Calculated properties

ordered Hg₀.₂Cd₀.₈Te in #160 was studied in G0W0 with spin-orbit coupling, where its calculated band gap equals 0.97 eV. In experiments on Hg0.2Cd0.8Te (alloy, F-43m), the band gap is 1.05 eV (300 K, optical transmission).
Cu₂GeO₃ in #36 was studied in HSE06, where its calculated band gap equals 2.48 eV.
K₃BiTe₃ in #198 was studied in HSE06, where its calculated band gap equals 2.18 eV.
BHS in #58 was studied in HSE06+D3, where its calculated band gap equals 4.73 eV.